DFT-r2SCAN predicts that Ir4MgZnAl2 (I4/mmm) has a lattice parameter a of 6.033 Å, a c of 6.016 Å, a volumetric mass density of 13.84 g cm⁻³ and an average nearest-neighbor distance ⟨dNN⟩ of 2.610 Å.
DFT-r2SCAN gives ScTaCo4Ga2 (P-6m2) a density of states within about 0.2 eV of the Fermi energy of 0.759 states/eV per atom, a spin polarization around the Fermi energy of -20.17 % and a maximum local spin moment of 1.260 Bohr magnetons.
DFT-PBEsol gives ZrGeO4 (P4/nbm) (biaxial ε∥ = +2%, (001) plane) an average electron effective mass of 1.51 m_e.
DFT (LDA) gives MnCo2Ni (P4/mmm) (remark: not the ground state; doubtful) a lowest zone-center optical phonon frequency (negative if imaginary) of 181.4 cm⁻¹.
DFT-PBEsol predicts that Mg5Pd4Ni (P4/mmm) has an atomic volume of 15.1 Å³ per atom.
DFT-HSE06 gives Sr2BiNbO6 (C2/m) an atomic volume of 14.7 Å³ per atom.
DFT-HSE06 gives CaMg2AsSb (P3m1) a calculated energy gap of 1.56 eV.
When unstrained TbTe (Fm-3m) is measured, the volume is 28.51 Å³/atom (diffraction). MACE-MPA-0 (machine-learned potential) gives TbTe (Fm-3m) (biaxial ε∥ = -2%, (110) plane) an atomic volume of 28.9 Å³ per atom.
WC gives alpha-Ta2C a density of states within about 0.2 eV of the Fermi energy of 0.240 states/eV per atom and an average Fermi velocity of 4.475 10⁵ m/s.
r²SCAN+D3(BJ) predicts that SrPtBr6 (R-3m) (remark: doubtful) has an average electron effective mass of 0.27 m_e.
r²SCAN+SOC gives Zn2In2GaGe (P-1) (ordered P-1 structure with 67% unlike-atom pairs) (remark: doubtful: it includes the strain energy of another functional's geometry) an energy per atom referenced to the P1 atomic arrangement of 5.230 meV/atom.
DFT-r2SCAN gives HfMn2As2 (I4/mmm) a bulk modulus K of 180 GPa.
DFT-PBEsol predicts that ordered Al0.5Ga0.5N (P3m1) (+2.4% strain applied along the [11-20] axis) has an average electron effective mass of 0.23 m_e.
r²SCAN+rVV10 gives MnPt3Ni12 (P4/mmm) a net magnetic moment μ of 0.88 Bohr magnetons per atom.
DFT-PBEsol gives Ag7In3 (C2/m) a heat of formation of -0.06 eV per atom.
PET-MAD-S 1.6 (machine-learned potential) predicts that ordered SrPt2Sn0.5Ge0.5Si (P-4m2) (pressurized to 8 GPa) has an atomic volume of 18.6 Å³ per atom.